CaRb<sub>2</sub>H<sub>4</sub> (#139)
functional: DD-RSH-CAM with spin-orbit coupling
calculated E<sub>g</sub>: 6.2 eV

MoLi<sub>6</sub>N<sub>4</sub> (#137)
functional: DD-r²SCANH with spin-orbit coupling
calculated E<sub>g</sub>: 4.6 eV

Tl<sub>3</sub>BO<sub>3</sub> (#176)
functional: r²SCAN+rVV10
mass density: 8.26 g/cc
formation energy with respect to competing phases: -38 meV per atom
atomization energy per atom: 4.59 eV/atom

ZrOSe (#198)
functional: r²SCAN+rVV10
mass density: 6.25 g/cc
formation energy with respect to competing phases: 15 meV per atom
atomization energy per atom: 6.51 eV/atom

AlBeNaN<sub>2</sub> (#10)
functional: r²SCAN
static ε<sub>r</sub>: 9

V3H (C2/m)
functional: r²SCAN
ΔH<sub>f</sub>: -0.1 eV/atom

BaGa2O4 (I-4)
functional: r²SCAN
mass density: 4.89 g/cc
atomization energy per atom: 5.12 eV/atom

CsSbO2 (C2/c)
functional: r²SCAN
ω<sub>max</sub>(Γ) without LO-TO splitting: 626 cm⁻¹
phonon frequency ω of the strongest Raman-active mode with 120 < ω < 400 cm⁻¹: 223 cm⁻¹
absolute Raman efficiency of the dominant line in the 120–400 cm⁻¹ window: 82.7 10⁻⁹ per cm and steradian
total Raman efficiency S<sub>tot</sub> in the 120–400 cm⁻¹ window without LO lines: 155.9 10⁻⁹ per cm and steradian
integrated intensity of the strongest Raman peak between 120 and 400 cm⁻¹ relative to the whole spectrum: 22 %

V<sub>3</sub>Te<sub>4</sub> (#12)
functional: r²SCAN+rVV10
mass density: 6.59 g/cc
formation energy with respect to competing phases: 0 meV per atom
atomization energy per atom: 4.14 eV/atom
DOS at the Fermi level: 0.18 per eV per atom

NbTlO<sub>4</sub> (#13)
functional: r²SCAN
ΔH<sub>f</sub>: -2.0 eV/atom

Ru<sub>3</sub>Y<sub>2</sub>Si<sub>5</sub> (#72)
functional: r²SCAN
ΔH<sub>f</sub>: -0.9 eV/atom

delafossite CuScO2 (R-3m)
functional: r²SCAN
ΔH<sub>f</sub>: -2.6 eV/atom

NaMoO<sub>6</sub>P (#14)
functional: r²SCAN
mass density: 3.55 g/cc
formation energy with respect to competing phases: -28 meV per atom
atomization energy per atom: 5.30 eV/atom

Ba4Ti5P2O9 (P4/mmm)
functional: r²SCAN
ΔH<sub>f</sub>: -2.9 eV/atom

CrHgF<sub>8</sub> (#2)
functional: HSE06
calculated E<sub>g</sub>: 0.8 eV

ZnZrGe (#139)
functional: r²SCAN
ΔH<sub>f</sub>: -0.6 eV/atom

Rb<sub>2</sub>Se<sub>2</sub>O<sub>5</sub> (#1)
functional: r²SCAN
calculated lowest direct bandgap: 4.02 eV

MgGeN2 (I-42d)
functional: evGW0 from r²SCAN
minimum direct band gap (evGW0): 4.66 eV
measured: MgGeN2 (Pna21): band gap = 4.28 eV (film, optical transmittance)

CuKTe<sub>2</sub> (#127)
functional: r²SCAN+rVV10
ΔH<sub>f</sub>: -0.5 eV/atom

Na4BaAsP (R3m)
functional: r²SCAN+rVV10 with independent particles and HSE06's gap
ion-clamped dielectric constant within the independent-particle approximation (IPA): 7.40
spread in the absorption edge across light polarizations: 0.03 eV
α at λ = 589 nm: 6.37 per μm

Sc2Se3 (C2/m)
functional: r²SCAN
mass density: 4.49 g/cc
formation energy with respect to competing phases: -98 meV per atom
atomization energy per atom: 5.10 eV/atom
measured: Sc2Se3 (Fddd): cohesive energy = 4.91 eV per atom (heats of formation); Sc2Se3 (Sc2S3 type, orthorhombic, Fddd): density = 4.55 g/cm³ (298 K)

elpasolite InNaCs<sub>2</sub>Cl<sub>6</sub>
functional: r²SCAN+rVV10
ω<sub>max</sub>(Γ) without LO-TO splitting: 298 cm⁻¹
phonon frequency ω of the strongest Raman-active mode with 120 < ω < 400 cm⁻¹: 139 cm⁻¹
absolute Raman efficiency of the dominant line in the 120–400 cm⁻¹ window: 109.5 10⁻⁹ per cm and steradian
total Raman efficiency S<sub>tot</sub> in the 120–400 cm⁻¹ window without LO lines: 209.0 10⁻⁹ per cm and steradian
area of the strongest Raman peak at 120–400 cm⁻¹ normalized to the total area above 50 cm⁻¹ (LO phonons omitted): 50 %
measured: highest zone-centre phonon = 292 cm⁻¹ (powder, Raman spectroscopy)

KBSe<sub>2</sub> (#15)
functional: r²SCAN+rVV10
remark: without LO-TO splitting
highest-frequency Γ mode without LO–TO splitting: 699 cm⁻¹

PtPd<sub>3</sub>Ca<sub>2</sub>As<sub>3</sub> (#44)
functional: PBEsol, Reuss's bound at 300 K
Reuss lower bound on the bulk modulus at T = 300 K from GGA-PBEsol: 102 GPa